First-principles data

Q: What does r2SCAN give for a neutral Au-on-Pt antisite (AuPt) in PtAu [#129] (36-atom cell, Au-rich growth conditions)?
A: The defect formation enthalpy ΔHf is 0.1 eV.

Task: estimate the r2SCAN result for C incorporated on the N sublattice (CN) (site 3 of 4) in ordered Hf₀.₈₇₅Zr₀.₁₂₅N [#2] (sublattice concentration 1/16).
Answer: D(E) averaged from about 0.4 eV below to about 0.4 eV above EF 0.298 states/eV per atom

Q: What does r2SCAN give for Mn substituting for Nb in Nb3Au [Pm-3n] (1 in 24)?
A: The unit-cell edge length a is 5.209 Å, the mean distance between the dopant and its 14 nearest neighbours is 3.016 Å and the atomic volume change ΔΩ/Ω0 is -0.460 %.

Q: What does LDA give for the (110) surface of Ta4Rh [I4/m] (5.0 Å film) (remark: doubtful: it includes the strain energy of another functional's geometry)?
A: The specific surface energy is 3.8 J m-2.

Task: estimate the r2SCAN result for the Mg₃TaPd₄(110) surface [#123] (film 8.3 angstroms in thickness).
Answer: D(E) averaged from about 0.2 eV below to about 0.2 eV above EF 0.560 states/eV per atom

Q: What does r2SCAN give for CsRbAg6S4 [C2/m]?
A: The θD^el is 136.4 K.

Task: estimate the HSE06 result for a film, in (100) orientation, of LaAg₄Al₂ (roughly 10 angstroms thick, using the ordered phase's crystallographic axes, outermost silver atoms replaced by copper).
Answer: calculated electronic band gap 0.0 eV

Q: What does PBEsol+DMFT give for N incorporated on the S sublattice (N_S) (site 5 of 8) in MoV₃S₈ [#1] (sublattice concentration 1/16)?
A: The max. long-lived d moment (PM state) is 0.591 Bohr magnetons and the maximum equal-time d-shell moment is 1.834 Bohr magnetons.

Experiment gives NaCrSi2O6 (C2/c) an ordered moment of 2.3 μB (for Cr).
Q: What does r2SCAN give for NaCrSi₂O₆ [#15]?
A: The largest on-site spin moment is 2.551 Bohr magnetons.

Task: estimate the PBEsol result for a neutral Sn-on-Mg antisite (8-fold site) in Mg6CoSn2 [P-62m] (27-atom cell).
Answer: D(E) averaged from about 0.4 eV below to about 0.4 eV above EF 0.449 states/eV per atom, DOS spin polarization near EF -2.28 %, total magnetic moment per cell 0.430 Bohr magnetons and largest on-site spin moment 0.240 Bohr magnetons

Task: estimate the TM result for CaCuO₂ [#123].
Answer: D(E) averaged from about 0.4 eV below to about 0.4 eV above EF 0.176 states/eV per atom

Q: What does PET-OMAD-S (machine-learned potential) give for the Zr₂AuAg(110) surface [#99] (film 9.8 angstroms in thickness)?
A: The specific surface energy is 1.5 J m-2.

Task: estimate the r2SCAN result for the In₂TiF₆(010) surface [#12] (film 7.5 angstroms in thickness).
Answer: electron affinity (EA) 4.4 eV

Q: What does PBEsol give for the Cs₂TiBr₅I(100) surface [#107] (film 15.3 angstroms in thickness)?
A: The calculated electronic band gap is 1.2 eV.

Task: estimate the mBEEF result for the BaScAuTe₃(001) surface [#11] (film 9.6 angstroms in thickness).
Answer: electron affinity (EA) 3.9 eV

Q: What does MACE-MPA-0 (machine-learned potential) give for Al₃PAsSb [#20] (remark: without LO-TO splitting)?
A: The highest-frequency Γ mode without LO–TO splitting is 391 1/cm.